Simulation summary

Within BLYP, orthorhombic CrOCl (Pmmn, no. 59) (remark: it relaxed far from the starting structure) is found to have a m_spin(Cr) of 2.43 Bohr magnetons.

Within BEEF-vdW, MgCr2O4 (Cmcm) is found to have a m_spin(Cr) of 2.34 Bohr magnetons. As measured, MgCr2O4 (I41/amd) has an ordered moment of 1.94 μB (for Cr, neutron diffraction).